{"compound": "AuTi3", "space_group": "P4/mmm", "system": "-1% biaxial strain in the (001) plane", "method": "EAM (force field)", "remark": "doubtful: it relaxed to a cell whose proportions differ from the given one's by over 8%", "volume per atom [Å3/atom]": 17.9, "measured": "unstrained AuTi3 (Pm-3m): volume = 17.83 Å³/atom (diffraction)"}
{"compound": "Sn3NbS8", "space_group": "P-3m1", "method": "HSE06+D3(BJ)", "volume per atom [Å3/atom]": 21.3}
{"compound": "Ti2ZrVGe2", "space_group": "P-4m2", "system": "-1.5% biaxial strain in the (001) plane", "method": "PET-OMat-S (machine-learned potential)", "volume per atom [Å3/atom]": 16.5}
{"compound": "Al5GaSbAs5", "space_group": "P3m1", "method": "SevenNet-0 (machine-learned potential)", "volume per atom [Å3/atom]": 24.6}
{"compound": "Pb4S2SeTe", "space_group": "I-42m", "method": "r2SCAN meta-GGA", "volume per atom [Å3/atom]": 39.6}
{"compound": "NiTa", "space_group": "P4/mmm", "method": "MS0", "volume per atom [Å3/atom]": 13.7}
{"compound": "anticotunnite lithium oxide", "method": "PET-OMAD-S (machine-learned potential)", "volume per atom [Å3/atom]": 7.6, "measured": "Li2O (Fm-3m): volume = 8.18 Å³/atom (diffraction)"}
{"compound": "In5As3Sb2", "space_group": "I-4m2", "method": "DFT (PBEsol)", "volume per atom [Å3/atom]": 30.7}
{"compound": "cubic trivanadium silicide", "system": "-1% uniaxial strain along [110]", "method": "r2SCAN meta-GGA", "volume per atom [Å3/atom]": 12.8, "measured": "unstrained V3Si (Pm-3n): volume = 13.30 Å³/atom (diffraction)"}
{"compound": "SnPtBa", "space_group": "P-6m2", "method": "r2SCAN meta-GGA", "volume per atom [Å3/atom]": 30.1}
{"compound": "Nb2S3Se", "space_group": "Pm", "method": "r2SCAN+rVV10", "volume per atom [Å3/atom]": 20.3}
{"compound": "beta-molybdenum disilicide", "space_group": "P6_222", "method": "r2SCAN+SOC", "volume per atom [Å3/atom]": 13.3, "measured": "MoSi2 (I4/mmm): volume = 13.42 Å³/atom (diffraction)"}